Computed values

NaScSn2O6 (P4/mmm, tetragonal) by HSEsol → theoretical band gap 3.15 eV
YAg3Al2 (Cmmm, orthorhombic) by BEEF-vdW → theoretical band gap 0.00 eV
CoCu6Al7 (P2/m, monoclinic), +1.5% equibiaxial strain in (001), other strain components zero by DFT (PBEsol) → theoretical band gap 0.00 eV
Ta2PdS6 (C2/m) by HSE06+D3(BJ) (remark: doubtful) → theoretical band gap 0.24 eV; vs experiment: Ta2PdS6 (C2/m): band gap 0.82 eV (nanostructure, 3 layers)
Sr2RhCdN (P4/mmm, tetragonal) by HSEsol → theoretical band gap 0.00 eV
Rh5Ni3 (I-4m2, tetragonal) by HSE06 hybrid DFT → theoretical band gap 0.00 eV
C8O4Te2 (Pnnm, orthorhombic) by HSE06+D3 → theoretical band gap 1.65 eV
KRb2Ag3O6 (C2/m, monoclinic) by r2SCAN meta-GGA → theoretical band gap 0.99 eV